Calculated properties

| Formula | Symmetry | Case | Theory | Remark | Result | experimental value |
|---|---|---|---|---|---|---|
| CaIn2 | P63/mmc | - | PBEsol | - | atomic volume 26.2 Å3/atom | - |
| MoWS2Se2 | P-6m2 | - | r2SCAN | doubtful | average electron effective mass 0.50 m0 | - |
| Al2SeS | R3m | P = 6 GPa | optB88-vdW | - | calculated minimum vertical band gap 2.529 eV | - |
| Ta2Nb5C7 | C2/m | - | MACE-MPA-0 (machine-learned potential) | without LO-TO splitting | highest-frequency Γ mode without LO–TO splitting 660 cm⁻¹ | - |
| altaite (PbTe) | - | - | PBEsol | - | atomic volume 33.3 Å3/atom | volume 33.73 Å³/atom (diffraction) |
| MnPtCo2Ni4 | Pmm2 | - | PET-OMat-S (machine-learned potential) | - | min. optical phonon freq. at Γ (imag. as negative) 117.2 cm⁻¹ | - |
| Al6WO12 | R-3 | - | HSE06@PBE | - | calculated minimum vertical band gap 5.057 eV | - |
| GeSi7 | Amm2 | uniaxially strained by +1% along [001], zero transverse strain | GFN1-xTB (tight binding) | - | min. optical phonon freq. at Γ (imag. as negative) 78.25 cm⁻¹ | - |
| Hf2N2O | Cmc21 | with the lattice vectors of Ti2N2O | PBE | - | nearest-neighbor distance averaged over all atoms 1.965 Å; average nearest-neighbor distance at the 4-coordinate Hf site 1.999 Å | - |
| Pb2SnI6 | P3m1 | - | MS2 | - | calculated Eg 2.17 eV | - |
| Ga4AlP5 | R3m | - | PET-OMat-S+D3(BJ) (machine-learned potential) | - | B0 83 GPa | - |
| MgCuF3 | P2/m | - | PET-MAD-S 1.6 (machine-learned potential) | without LO-TO splitting | highest-frequency Γ mode without LO–TO splitting 628 cm⁻¹ | - |
| KLaZrTiO6 | P2/m | - | PBE | - | B0 161 GPa | - |
| Dy5Eu3CoGa3 | P63mc | - | PBE+U | - | lattice parameter along the a axis 10.25 Å; cell parameter along the c axis 7.083 Å | - |
| Ge2InSbTe5 | P3m1 | -1.6% uniaxial strain along [1-100] | rev-vdW-DF2 | - | atomic volume 31.0 Å3/atom | - |
| YGaAl2N4 | P-42m | - | SevenNet-0+D3(BJ) (machine-learned potential) | without LO-TO splitting | highest-frequency Γ mode without LO–TO splitting 679 cm⁻¹ | - |